First-principles data

[r2SCAN+rVV10] Li3TbTe3 (#148): compression modulus = 31 GPa
[r2SCAN meta-GGA] Cr3Si-type V3As: compression modulus = 208 GPa
[r2SCAN meta-GGA] Ti3Tc2Sn (#164): compression modulus = 177 GPa
[r2SCAN meta-GGA] Sr3Ir2O7 (#13): compression modulus = 153 GPa; vs experiment: Sr3Ir2O7 (I4/mmm): bulk modulus 157 GPa (298 K, synchrotron powder XRD in diamond anvil cell)